Computed values

Within mBEEF, WAgNi4 (F-43m) is found to have a V/N of 11.9 Å^3/atom. Within hybrid DFT (HSE06), RbMg4P2As (P4/mmm) (under uniaxial strain of +2.4% in the [100] direction) is found to have a V/N of 25.6 Å^3/atom. Within SevenNet-0 (machine-learned potential), CaNiZn4 (P-6m2) is found to have a V/N of 16.8 Å^3/atom. SiC (P42/mnm) (-3% uniaxial strain along [100]) was studied in GFN1-xTB (tight binding), where its V/N equals 11.7 Å^3/atom. Measurements on unstrained SiC (R3m) find a volume of 10.36 Å³/atom (diffraction). Within DFT (PBEsol), Cs4Cd2Se3S (Cm) is found to have a V/N of 36.5 Å^3/atom. Within DFT (PBEsol), wurtzite InSb (P63mc) (+0.75% uniaxial strain along [0001]) is found to have a V/N of 34.8 Å^3/atom. Measurements on unstrained InSb (F-43m) find a volume of 33.85 Å³/atom (diffraction). Within r²SCAN+D3(BJ), N2S3O2 (C2/c) is found to have a V/N of 16.9 Å^3/atom. ordered GaAs0.8Sb0.2 (Imm2) was studied in PET-OMAD-S (machine-learned potential), where its V/N equals 23.8 Å^3/atom. tetragonal PdO (P42/mmc) (+2% uniaxial strain along [001]) was studied in LAK, where its V/N equals 13.3 Å^3/atom. When unstrained PdO (P42/mmc) is measured, the volume is 12.23 Å³/atom (diffraction). Within rev-vdW-DF2, In2Al2PAs3 (P-4m2) ((110) biaxial strain, ε = +2%) is found to have a V/N of 26.1 Å^3/atom. Within r²SCAN+D3(BJ), Ag5Mg (R32) is found to have a V/N of 17.0 Å^3/atom. Zn3Ta2O8 (Cmce) was studied in hybrid DFT (HSE06), where its V/N equals 12.3 Å^3/atom. In the lab, Zn3Ta2O8 (C2/c) shows a volume of 12.26 Å³/atom (diffraction). Mo4AuC2As (P-6m2) was studied in PET-OMat-S (machine-learned potential), where its V/N equals 13.8 Å^3/atom. YbLuCo4 (I-4m2) was studied in MACE-MPA-0 (machine-learned potential), where its V/N equals 14.9 Å^3/atom. Within HSEsol, Rh5Cd (P4/mmm) is found to have a V/N of 14.0 Å^3/atom. Within hybrid DFT (HSE06), PdAg3N (Pm-3m) is found to have a V/N of 15.4 Å^3/atom.